Calculated properties

compound & space group & case & theory & result & expt. \\
\hline
L12 PdFe₃ & - & - & PBE & volume 12.9 Å³/atom & volume = 13.91 Å³/atom (diffraction) \\
TiSn₂S₃Se₃ & - & isolated sheet, uniaxial strain εxx = -1%, x ∥ shortest lattice vector & HSE06 & computed band gap 0.81 eV & - \\
AgSbSeTe & P3m1 & +1% biaxial strain in the (0001) plane & PBE & energy relative to the unstrained cell 1.212 meV/atom; mean in-plane stress, positive in tension 0.725 GPa & - \\
trigonal ordered W₀.₅Mo₀.₅Al₅ & P312, trigonal & (0001) biaxial strain, ε = +2% & PBEsol & strain normal to the (0001) plane -0.857 % & - \\